Calculations on stannite Cu2CdGeSe4 [I-42m] with PBEsol+U (remark: doubtful: the gap is so narrow that the bands may be crossed or inverted) yield a calculated VBM–CBM gap of 0.10 eV. Experimentally, Cu2CdGeSe4 (I-42m) has a band gap of 1.14 eV (powder, external quantum efficiency edge).
Calculations on gamma-Si3N4 [Fd-3m] with PBEsol yield a calculated VBM–CBM gap of 3.29 eV. In experiments on Si3N4 (Fd-3m), the band gap is 4.8 eV (cubic spinel, powder, soft X-ray absorption and emission spectroscopy).
Calculations on tetragonal Ge₂S₃Sn [P4/mmm] with PBE yield a calculated VBM–CBM gap of 0.00 eV.
Calculations on rhombohedral AgLiNb₂O₆ [R32] (-1% [0001] uniaxial strain) with HSE06@PBE yield a calculated VBM–CBM gap of 3.39 eV.